C9H5N (P-1)
functional: r2SCAN+rVV10
mean atomic volume: 11 Å³ per atom
measured: volume = 11.57 Å³/atom (173 K, diffraction)

mercury tin selenide HgSnSe (P2_1/m), in the HgGeSe lattice
functional: MGGAC
density of states within about 0.2 eV of the Fermi energy: 0.199 states/eV per atom

Nb17O47 (P2/m)
functional: DFT (PBEsol)
mean atomic volume: 14 Å³ per atom

Ti2W2C3 (R3m)
functional: MACE-MPA-0 (machine-learned potential)
enthalpy of formation: -0.5 eV atom⁻¹